DFT results

With LDA, we obtain for an yttrium atom occupying a lanthanum lattice site in Au1 La1 Sb2 (P4/nmm) (with 25% yttrium) a density of electronic states g(E) within roughly 0.4 eV on either side of the Fermi level of 0.293 states/eV per atom.
Calculations on the (100) surface of K2PtH4 (I4/mmm) (14.2 Å film) with PBE0@PBE yield a calculated bandgap of 4.5 eV.
With LAK, we obtain for a two-dimensional crystal of CdCl2-type cobalt(II) chloride (R-3m) (1 ML) a valence band maximum below the vacuum level of 7.0 eV.
Calculations on a two-dimensional crystal of Bi2 S1 Se1 Te1 (R3m) (1 ML) with PET-OMat-S+D3(BJ) (machine-learned potential) yield a cleavage energy of 0.4 J/m^2.
Calculations on a neutral phosphorus-on-tantalum antisite in Nb3 P4 Ta1 (C2) (relative to the pure elements, supercell of 32 atoms) with LDA (remark: doubtful: it includes the strain energy of another functional's geometry) yield a defect formation energy of 4.2 eV.
With PET-OMat-S+D3(BJ) (machine-learned potential), we obtain for red mercury(II) iodide an average volume per atom of 40 Å3/atom. As measured, it has a volume of 39.46 Å³/atom (diffraction).
With LDA, we obtain for ThCr2Si2-type BaRh2As2(101) surface (thickness t = 7.7 Å) a calculated bandgap of 0.0 eV.
Calculations on cesium hexaiodoplatinate (Fm-3m) with PET-MAD-S 1.6 (machine-learned potential) yield an average volume per atom of 42 Å3/atom. In experiments on Cs2PtI6 (Fm-3m), the volume is 40.73 Å³/atom (diffraction).
With MACE-MPA-0 (machine-learned potential), we obtain for hexagonal close-packed rhenium(11-20) surface (thickness t = 9.7 Å) a surface energy per unit area of 3.3 J/m^2.
With PBEsol, we obtain for Ge1 Si5 W3(010) surface (Cm) (thickness t = 6.8 Å) a workfunction of 4.4 eV.
Calculations on As3 Cd1 Hg3 Rb1 (Pmm2) with MACE-MPA-0 (machine-learned potential) (remark: doubtful: it relaxed to a cell whose proportions differ from the given one's by over 8%) yield a bulk modulus B of 25 GPa.
With PBEsol, we obtain for C5 Si6 Sn1 (Pmm2) an average volume per atom of 12 Å3/atom.